DFT results

CrCl2 (Pnnm); PBE; spin magnetic moment of Cr 3.31 Bohr magnetons; vs observed: ordered moment 3.86 μB (distorted rutile, for Cr)
rock-salt chromium(III) nitride (Fm-3m, #225); HSE06; spin magnetic moment of Cr 2.43 Bohr magnetons; vs observed: ordered moment 2.4 μB (for Cr, in the orthorhombic phase below the Néel point, by neutron diffraction)
Cr3B4 (Immm, #71); PBE0; spin magnetic moment of Cr 2.38 Bohr magnetons
Cr3C2 (trichromium dicarbide) (Pnma, #62); PBE0; spin magnetic moment of Cr 2.35 Bohr magnetons; spin magnetic moment of C 0.21 Bohr magnetons
YCrO4 (I41/amd); HSEsol; spin magnetic moment of Cr 0.75 Bohr magnetons
Cr2N (chromium heminitride) (P-31m, #162); revTPSS; spin magnetic moment of Cr 1.19 Bohr magnetons
hexagonal CrH (P63/mmc); HSE06; spin magnetic moment of Cr 3.10 Bohr magnetons
delafossite copper(I) chromite; BEEF-vdW; spin magnetic moment of Cr 2.42 Bohr magnetons; vs observed: ordered moment 2.8 μB (for Cr, give or take 0.2, the largest moment of an elliptical helix, at 5 K, by neutron diffraction, on a single crystal)
CaTi2O4-type magnesium chromite; LAK; spin magnetic moment of Cr 2.40 Bohr magnetons; vs observed: MgCr2O4 (phase not stated): ordered moment 2.63 μB (for Cr, 4.2 K)
Cr2(SO4)3 (chromic sulphate) (R-3, #148); r2SCAN+U; spin magnetic moment of Cr 2.43 Bohr magnetons
CrSb2 (chromium diantimonide) (Pnnm, #58); r²SCAN; spin magnetic moment of Cr 3.09 Bohr magnetons; vs observed: ordered moment 1.94 μB (for Cr, by neutron diffraction)
C15 ZrCr2; HSE06; spin magnetic moment of Cr 3.43 Bohr magnetons
perovskite samarium orthochromite; r2SCAN+U (remark: 4f moments left out); spin magnetic moment of Cr 2.38 Bohr magnetons
Cr2O3 (R-3c); vdW-DF2; spin magnetic moment of Cr 2.30 Bohr magnetons; vs observed: ordered moment 2.8 μB (corundum, for Cr, neutron diffraction)
A15 Cr3Ga (Pm-3n, #223); vdW-DF3-opt2; spin magnetic moment of Cr 0.00 Bohr magnetons
PdCrO2 (R-3m); HSEsol; spin magnetic moment of Cr 2.39 Bohr magnetons; vs observed: ordered moment 2.2 μB (for Cr, at 2 K, by neutron diffraction, on a single crystal)
Cr23C6 (Fm-3m, #225); vdW-DF3-opt2; spin magnetic moment of Cr 0.00 Bohr magnetons
cadmium selenochromite spinel; vdW-DF3-opt2; spin magnetic moment of Cr 2.84 Bohr magnetons
spinel zinc thiochromite; rev-vdW-DF2; spin magnetic moment of Cr 2.60 Bohr magnetons
chromium germanium carbide MAX phase (P63/mmc, #194); r2SCANh; spin magnetic moment of Cr 2.27 Bohr magnetons
Ca3Cr2Si3O12 (Ia-3d); r2SCAN+U; spin magnetic moment of Cr 2.46 Bohr magnetons
Cr5Ge3 (I4/mcm, #140); r2SCAN+D4; spin magnetic moment of Cr 3.09 Bohr magnetons
Cr2SiO4 (chromous orthosilicate) (Fddd, #70); RPBE; spin magnetic moment of Cr 2.77 Bohr magnetons
CrF2 (chromous fluoride) (P21/c, #14); revTPSS; spin magnetic moment of Cr 3.05 Bohr magnetons; vs observed: ordered moment 3.96 μB (for Cr, 4.2 K)
Cr3Ir (Pm-3n, #223); HSE06+D3; spin magnetic moment of Cr 2.91 Bohr magnetons
CrF3 (chromic fluoride) (R-3c, #167); revTPSS; spin magnetic moment of Cr 2.33 Bohr magnetons; vs observed: ordered moment 3 μB (rhombohedral VF3 type, for Cr, neutron diffraction)
K3Cr2P3S12 (P21/c); r2SCAN+D3; spin magnetic moment of Cr 2.72 Bohr magnetons
Cr2GaC (P63/mmc); optB88-vdW; spin magnetic moment of Cr 0.64 Bohr magnetons
LiCrGe2O6 pyroxene; PBE+D3; spin magnetic moment of Cr 2.30 Bohr magnetons; vs observed: ordered moment 2.33 μB (for Cr)
HgCr2Se4 (mercury chromium selenide) (Fd-3m, #227); HSE06+D3 (remark: D3 may have made this false); spin magnetic moment of Cr 2.97 Bohr magnetons; vs observed: ordered moment 3 μB (for Cr, 2 K, saturation magnetization per Cr ion)
CrOCl (chromium(III) oxide chloride) (Pmmn, #59); revPBE+D3; spin magnetic moment of Cr 2.36 Bohr magnetons
Cr5Si3 (I4/mcm, #140); revTPSS; spin magnetic moment of Cr 0.30 Bohr magnetons; spin magnetic moment of Si 0.00 Bohr magnetons